Calculated properties

TaW3 [Immm], (010)-oriented surface, film thickness 4.5 Å by optB86b-vdW (remark: doubtful: it includes the strain energy of another functional's geometry) => specific surface energy 3.4 J m⁻²
SrCaCu2P2 [P-3m1], (11-20)-oriented surface, film thickness 4.0 Å by DFT (r2SCAN) => specific surface energy 1.0 J m⁻²
Sc2Pt2Ga, (100) film, about 8 Å thick (on the ordered crystal's own axes), with In for the outermost Ga by DFT (r2SCAN) => work function φ 4.4 eV
Nb2SSe3 [P-6m2], Sb-for-Nb substitution (site 1 of 3), 1/12 substitution by GAM => DOS within ~0.4 eV of E_F 0.684 states/eV per atom
ζ′-Au5Sn, Fe-for-Sn substitution, 1/4 substitution by SevenNet-0 (machine-learned potential) => ΔE_sub 1.0 eV
AgInSe2 (silver indium selenide) [P3m1], (11-20)-oriented surface, film thickness 6.4 Å by DFT-LDA => theoretical band gap E_g 0.6 eV; vs observed: bulk AgInSe2 (chalcopyrite, I-42d): band gap 1.2 eV (298 K)
In2GaSb3 [Imm2], (010) surface, 6.8 Å film by DFT (r2SCAN) => CBM depth below vacuum 4.5 eV
wolframite-type ScTaO4 [P2/c], Ga substituting for Ta, 1 in 4 by WC (remark: doubtful: it includes the strain energy of another functional's geometry) => ΔE_sub 8.8 eV
Rb2NaLiTe2 [P-4m2], neutral Na on the Li site, supercell of 24 atoms by DFT (r2SCAN) => average outward displacement of the defect's nearest neighbors 0.096 Å, largest host-atom relaxation distance 0.096 Å
In6Ga2TeSe7 [Cm], sheet, 2 layers by HSE06+D3 => theoretical direct band gap 1.872 eV
Mo2CoNi2Si4 [P-3m1], (11-20)-oriented surface, film thickness 7.5 Å by DFT (PBEsol) => DOS within ~0.2 eV of E_F 0.932 states/eV per atom
TeBr4 (tellurium tetrabromide) [P-1], neutral Te self-interstitial, 30-atom simulation cell, Br-rich chemical potentials by HSE06+D3(BJ) (remark: doubtful: it includes the strain energy of another functional's geometry) => defect formation energy 3.7 eV
MgV2O4 [I4_1/amd] by DFT (PBEsol) (remark: not the ground state) => DOS within ~0.4 eV of E_F 0.649 states/eV per atom, electron spin polarization in an energy window around E_F 72.25 %, highest spin magnetic moment among all atomic sites 1.495 Bohr magnetons; vs observed: ordered moment 0.7 μB (for V, neutron diffraction)
VMo2TaS8 [Pmm2], W-for-Mo substitution (site 2 of 2), 1/4 substitution by rVV10 => DOS within ~0.4 eV of E_F 0.540 states/eV per atom
MoReS3Se [Cm], two-dimensional (2D) nanosheet, 2-layer by r²SCAN+SOC (remark: doubtful) => work function φ 4.3 eV
La3AlO [Cmcm], Zr-for-La substitution (15-fold site), 1/18 substitution by PET-OMat-S (machine-learned potential) => ΔE_sub 0.5 eV
Pd3Ni7 [C2/m], (100)-oriented surface, film thickness 12.7 Å by HSE03 => magnetization M 0.7 Bohr magnetons per atom
alpha-Sn [Fd-3m], Be substituting for Sn, 1 in 32 by hybrid DFT (HSE06) (remark: doubtful) => ΔE_sub 1.4 eV
Zr2S [P-3m1], (11-20) surface, 14.1 Å film by HISS => theoretical band gap E_g 0.0 eV
Hf4C3 [R-3m], (11-20)-oriented surface, film thickness 6.5 Å by hybrid DFT (HSE06) => theoretical band gap E_g 0.0 eV
Ir5RhAl6 [Cmmm] by DFT (r2SCAN) => a-axis length 4.232 Å, cell parameter along the b axis 12.70 Å, lattice constant c 5.973 Å, density ρ 12.69 g/cm³, mean nearest-neighbor separation 2.584 Å, separation of the closest pair of atoms 2.580 Å
CdHg4S2Se3 [I-4m2], (100)-oriented surface, film thickness 6.4 Å by PET-OMat-S (machine-learned potential) => specific surface energy 0.2 J m⁻²
NiAs-type cobalt monoantimonide by SevenNet-0 (machine-learned potential) => atomic volume 17 Å³/atom; vs observed: volume 17.03 Å³/atom (diffraction)
La4Ti3O12 [R-3], Cd-for-La substitution (6-fold site), 1/8 substitution by optPBE-vdW => total spin moment m_s of the cell 0.946 Bohr magnetons, highest spin magnetic moment among all atomic sites 0.060 Bohr magnetons